[r²SCAN+rVV10] cubic SrVO₃: volume per atom = 11.2 Å³ per atom; vs experiment: volume = 11.35 Å³/atom (diffraction)
[r²SCAN+rVV10] Li₅AgHg₃Sb₄ [P4̄3m]: volume per atom = 22.1 Å³ per atom
[r2SCAN meta-GGA] Sr8Ti8C9 [P4/nmm]: formation energy per atom = -0.44 eV per atom
[r2SCAN meta-GGA] Ge3SiO8 [C2/m]: formation energy per atom = -2.07 eV per atom